Calculated properties

Ga₃AlN₃Sb (space group P3m1) by DFT (PBEsol) => DOS near EF (about ±0.2 eV) 0.160 states/eV per atom
SbI3Br2Cl6 (space group P-1), at 3 GPa by HSE06+D3(BJ) => calculated lowest direct band-gap energy E_dir 2.041 eV
YZn₂Ga₂ (space group I4/mmm), pressurized to 4.5 GPa by DFT (PBEsol) => DOS near EF (about ±0.2 eV) 0.231 states/eV per atom
NbTaW (space group Imma) by DFT (PBEsol) => volume 17.8 Å^3/atom
Mg3Cd2O5 (space group I4/mmm) by DFT (PBEsol) => volume 11.1 Å^3/atom
Mg₄Se₃Te (space group Cm) by PET-OMAD-S (machine-learned potential) => volume 27.8 Å^3/atom
Pt₂CuAl₃ (space group P4/mmm) by r2SCAN meta-GGA => volume 14.0 Å^3/atom
VRuFe₄ (space group F4̄3m) by TPSS (remark: doubtful: it includes the strain energy of another functional's geometry) => E_f 0.06 eV/atom
Sn₆Se₂Te₃S (space group C2) by DFT (PBEsol) => E_f -0.35 eV/atom
CoNiMn2 (space group P4/mmm) by DFT (PBEsol) => DOS near EF (about ±0.4 eV) 0.819 states/eV per atom, degree of spin polarisation around EF 32.20 %, highest Gamma-point phonon wavenumber of the calculated cell 307.9 cm-1, maximum site-projected spin moment 3.171 μ_B, enthalpy of mixing ΔH_mix from the Pm3̄m end members NiMn and CoMn 8.022 meV/atom
Be₅CdTe₆ (space group P31m) by DFT (PBEsol) => frequency of the lowest Γ-point optical mode (negative values denote imaginary frequencies) 53.52 cm-1, ⟨ε∞⟩ 7.785, static refractive index n(0) averaged over directions 2.790, ne − no 0.023
A15 Mo3Si (space group Pm-3n) by DFT-LDA => volume 14.2 Å^3/atom; vs experimental value: volume 14.64 Å³/atom (diffraction)
InAlP2 (space group I-42d) by LAK => volume 23.5 Å^3/atom
CdZnSeTe (space group R3m) by WC => calculated energy band gap 0.70 eV
BeHgGe₂P₄ (space group I4̄) by HISS => volume 19.5 Å^3/atom
Ba₃Sr (space group Pmm2) by r2SCAN meta-GGA => DOS near EF (about ±0.2 eV) 1.532 states/eV per atom, average band velocity magnitude at EF 1.976 10⁵ m/s, polarization-averaged intraband plasma energy 1.601 eV, bulk resistivity × MFP, directional mean 43.97 10⁻¹⁶ Ω m²